We ran r²SCAN+rVV10 on the (0001) surface of BiNi2Te3 (P-3m1) (no spin) and found that its vacuum work function is 4.36 eV. Experimentally, Bi2Se2Te (alloy, R-3m) has a band gap of 0.25 eV (ARPES at 10-80 K). When Bi2Se2Te (R3m) is calculated with hybrid DFT (HSE06), the computed min. direct gap is 1.02 eV. When MgCl2 (magnesium chloride) (Fd-3m) is calculated with PBE0, the optical permittivity ε_opt is 2.65, the wavenumber of the lowest optical phonon at the Γ point is 94 cm⁻¹ and the frequency of the highest optical mode at the Γ point (LO–TO splitting included) is 383 cm⁻¹. When Bi4ClI3O4(013) (Amm2) is calculated with r²SCAN+rVV10, the surface energy γ is 0.45 J/m². We ran hybrid DFT (HSE06) on Vernier-phase F9O6Y7 and found that its computed min. direct gap is 5.73 eV. We ran DFT (r2SCAN) on the Y-Ir-Pb compound Y5Ir2Pb (I4/mcm) and found that its magnetic moment is 0.00 μB/atom. We ran DFT (PBEsol) on CaCo2Ru4Sb7Ta3TiV2 (R3m) and found that its modulus of elasticity in shear is 58 GPa and its modulus of elasticity in tension is 151 GPa. We ran DFT (r2SCAN) on the Ba-Sr-Hg-Sn compound BaSrHgSn (F-43m) and found that its bulk modulus is 31 GPa. When the Ta-Fe-Co-Be compound TaFeCoBe (F-43m) is calculated with DFT (r2SCAN), the volume is 11.5 Å³/atom. We ran r²SCAN+U, with HSE06's ε∞ on FeVO4 (iron vanadium oxide) (C2/m) and found that its frequency of the highest optical mode at the Γ point (LO–TO splitting included) is 1043 cm⁻¹ and its greatest of the three principal refractive indices is 2.48. Experiment gives YTaO4 (C2/c) a band gap of 5.0 eV (transmittance). When M-YTaO4 (C2/c) is calculated with hybrid DFT (HSE06), the computed energy gap is 5.74 eV. We ran r²SCAN+rVV10 on Ge5As5P16 (P-1) and found that its mass per unit volume is 3.56 g/cm³ and its cohesive energy is 3.55 eV atom⁻¹. We ran DFT (r2SCAN) on the Li-In-Ga compound LiIn2Ga4 (Fmmm) and found that its bulk modulus is 49 GPa. When the (11-1) surface of Ba3TeO6 (P21/c) is calculated with DFT (r2SCAN), the ionisation energy is 3.44 eV. We ran DFT (r2SCAN) on AsP5Ru6Ti6 (P-62m) and found that its magnetic moment is 0.00 μB/atom. We ran DFT (r2SCAN) on the Li-Ni-Os-Ir compound Li2NiOsIr4 (Pmm2) and found that its volume is 13.2 Å³/atom. We ran DFT (r2SCAN) on AlLuO6Te(10-10) (P312) and found that its surface energy γ is 1.55 J/m². When NaW2N3 (R-3m) is calculated with DFT (r2SCAN), the volume is 10.5 Å³/atom. We ran DFT (r2SCAN) on Ga4NbO8 (gallium niobium oxide) (C2/m) and found that its computed energy gap is 0.33 eV. When orthorhombic inverse perovskite Ca3GeO (Pnma) is calculated with DFT (r2SCAN), the mass per unit volume is 3.32 g/cm³, the signed distance to the hull of all other phases (positive above) is -21 meV/atom and the cohesive energy is 4.34 eV atom⁻¹. When CrN (Fm-3m) is measured, the highest zone-centre phonon is 403 cm⁻¹ (film, 300 K, far-infrared ellipsometry). When B1 CrN is calculated with hybrid DFT (HSE06), the frequency of the highest optical mode at Γ calculated with the HSE06 hybrid functional, neglecting LO–TO splitting is 416 cm⁻¹, the band strength A of the most intense infrared absorption with the HSE06 hybrid functional is 4047 km/mol per formula unit, the total IR intensity per unit volume (HSE06) is 227.98 km/mol per Å³, the fraction of the total IR intensity in the strongest line (HSE06) is 100 % and the strongest IR-active phonon frequency from the HSE06 hybrid functional is 416 cm⁻¹. We ran DFT (r2SCAN) on AsCuSe (Pnma) and found that its computed energy gap is 0.00 eV. When KZnAl2P3 (potassium zinc aluminum phosphide) (Ama2) is calculated with DFT (r2SCAN), the mass per unit volume is 2.69 g/cm³, the signed distance to the hull of all other phases (positive above) is 78 meV/atom and the cohesive energy is 3.42 eV atom⁻¹. When Bi3NbO7 (C2221) is calculated with hybrid DFT (HSE06), the enthalpy of formation is -1.66 eV atom⁻¹.